First-principles data

GGA-PBEsol gives SnFe₂Ni₉ (Immm, orthorhombic) a net magnetization of 0.74 μ_B/atom.

MS1 gives Cs2NiBr5 (I4mm) a net magnetization of 0.12 μ_B/atom.

r2SCAN-L gives Zr2CrN (R-3m) a net magnetization of 0.91 μ_B/atom.

SCAN predicts that Cu2SnSiO6 (Pmm2) (+1.5% shear strain between [100] and [010]) (remark: not the ground state) has a net magnetization of 0.20 μ_B/atom.

r²SCAN gives GdSbO₄ (P2/c, monoclinic) a net magnetization of 1.17 μ_B/atom.

GGA-PBEsol gives TiTaCoAl5 (P4/mmm) (remark: not the ground state) a net magnetization of 0.26 μ_B/atom.

When unstrained CoPd3 (alloy, Fm-3m) is measured, the saturation moment per atom is 0.85 μB (magnetic induction). PBEsol+SOC predicts that CoPd3 (P4/mmm) (+2% biaxial strain in the (001) plane) has a net magnetization of 0.74 μ_B/atom.

DD-PBE0 gives FeLiF₆ (R3̄, rhombohedral) (using the LiOsF₆ cell parameters) a net magnetization of 0.38 μ_B/atom.